Calculated properties

compound; symmetry; case; theory; result; lab value
rock-salt calcium selenide(110) slab; Fm-3m, no. 225; 8.3 Å thick; PBEsol; electron affinity (EA) 2.52 eV; CaSe (Fm-3m): electron affinity = 2.32 eV (temperature dependence of conductivity and thermionic emission)
monoclinic HfTi3O8; Pm, no. 6; point defect P_O (site 5 of 8), 1 in every 16 substituted; PBEsol; "length of lattice vector a 5.839 Å; lattice constant b 3.723 Å; cell parameter along the c axis 9.448 Å; average bond length at the dopant site (3 nearest neighbors) 2.636 Å; per-atom volume change ΔV/V_0 -1.906 %"; -